Calculated properties

1. Cu2O [C2/m], (20-1) surface: r2SCAN+U surface energy 0.6 J m⁻²
2. orthorhombic LaY2S4(001) slab [Cmcm, orthorhombic]: r2SCAN meta-GGA surface energy 0.7 J m⁻²
3. tetragonal KBa3Zr3O8F3 [P4/nmm, tetragonal], NSP calculation: r2SCAN+rVV10 mean atomic volume 15 A^3/atom
4. rhombohedral magnesium orthostannate [R3m, rhombohedral], NSP calculation: r2SCAN meta-GGA crystal density 4.84 g/cm3, E_coh per atom 5.00 eV/atom [expt.: Mg2SnO4 (Fd-3m): density 4.74 g/cm³]
5. cubic Na2Pd6Si [Fm-3m, cubic]: r2SCAN meta-GGA formation energy from the elements -0.3 eV/atom
6. orthorhombic ZrIn [Cmcm, orthorhombic]: r2SCAN meta-GGA net spin moment 0.0 μ_B/atom
7. LiWP [Pmmn]: r2SCAN meta-GGA crystal density 7.79 g/cm3, E_coh per atom 4.76 eV/atom, DOS at the Fermi level 0.177 per eV per atom
8. cubic manganese(IV) oxide [Pa-3, cubic]: r2SCAN meta-GGA highest magnetic moment on any atom 2.47 μB, saturation magnetization 0.00 T, energetic preference for ferromagnetism over the lowest-lying alternative ordering -74 meV per magnetic atom [expt.: MnO2 (P42/mnm): ordered moment 2.34 μB (for Mn)]
9. rhombohedral Os3IrSi4 [R3, rhombohedral]: r2SCAN meta-GGA (remark: the magnetic order is undecided) net spin moment 0.1 μ_B/atom
10. orthorhombic Sr3TeSe2 [Immm, orthorhombic]: HSE06 hybrid DFT calculated minimum direct band gap 3.12 eV, calculated band gap in the presence of spin-orbit coupling 2.49 eV
11. CsK2Pd4Sn2 [Fmm2]: DFT (PBEsol) modulus of elasticity in shear 6 GPa, elastic modulus 16 GPa
12. tetragonal V3CrRe5Al [I4/mmm, tetragonal]: r2SCAN meta-GGA crystal density 14.11 g/cm3, E_coh per atom 6.16 eV/atom, DOS at the Fermi level 0.412 per eV per atom
13. Ta3Re2C [P4132], (111) surface: r2SCAN meta-GGA surface energy 3.1 J m⁻²
14. orthorhombic NaLuSiO4 [Pnma, orthorhombic]: r2SCAN meta-GGA net spin moment 0.0 μ_B/atom
15. orthorhombic ordered LiY7Sn0.5Si7.5 [Pmm2, orthorhombic]: r2SCAN meta-GGA modulus of elasticity in shear 57 GPa, elastic modulus 137 GPa
16. rhombohedral Ti2SiTe2 [R-3m, rhombohedral]: r2SCAN+rVV10 formation energy from the elements -0.7 eV/atom
17. monoclinic MgNiO2 [C2/m, monoclinic]: r2SCAN+U modulus of elasticity in shear 122 GPa, elastic modulus 301 GPa
18. monoclinic Bi3SbS6 [Pm, monoclinic]: r2SCAN+rVV10 energy above the lowest-energy combination of other phases 29 meV per atom
19. orthorhombic BiSbSe3, scheme: MBD-FI, parts: layers: HSE06+MBD-FI (on r2SCAN+D4's structures) HSE06+MBD-FI exfoliation energy 16.2 meV/Å^2
20. hexagonal CoNiGe [P63/mmc, hexagonal]: r2SCAN meta-GGA modulus of elasticity in shear 57 GPa, elastic modulus 154 GPa
21. Li3HgZn2In3S9 [Cm]: r2SCAN meta-GGA crystal density 4.58 g/cm3, energy above the lowest-energy combination of other phases 56 meV per atom, E_coh per atom 3.26 eV/atom
22. TaSe2 [R-3m]: r2SCAN+D4 modulus of elasticity in shear 26 GPa, elastic modulus 63 GPa
23. BiSiBO5 [P31]: r2SCAN meta-GGA net spin moment 0.0 μ_B/atom
24. RbGaPo2 [C2/c]: r2SCAN meta-GGA mean atomic volume 41 A^3/atom
25. monoclinic La4Mn3O12 [P21/c, monoclinic]: r2SCAN meta-GGA calculated band gap 2.3 eV
26. In2TeSe [R3m], (11-20) surface: r2SCAN meta-GGA surface energy 0.5 J m⁻²
27. tetragonal Rh5IrAs3 [I-4m2, tetragonal]: r2SCAN meta-GGA mean atomic volume 15 A^3/atom
28. orthorhombic ordered CsCuTe0.5S0.5 [Pmmn, orthorhombic]: r2SCAN meta-GGA mean atomic volume 36 A^3/atom
29. orthorhombic CaLaGaO4 [Pnma, orthorhombic]: r2SCAN meta-GGA formation energy from the elements -3.1 eV/atom
30. KTl3Cr2V2Cl10F2 [P1]: HSE06 hybrid DFT calculated minimum direct band gap 2.85 eV, calculated band gap in the presence of spin-orbit coupling 2.83 eV
31. Hf2Zn2GeSi [C2/m]: r2SCAN meta-GGA mean atomic volume 17 A^3/atom
32. hexagonal PaNiAs [P-6m2, hexagonal]: r2SCAN meta-GGA crystal density 11.21 g/cm3, energy above the lowest-energy combination of other phases -35 meV per atom, E_coh per atom 5.56 eV/atom, DOS at the Fermi level 0.19 per eV per atom